We ran revTPSS on Th₂S₃ (space group Pnma, no. 62) and found that its volume is 23.0 Å³ per atom. When Th2S3 (Pnma) is measured, the volume is 23.61 Å³/atom (diffraction).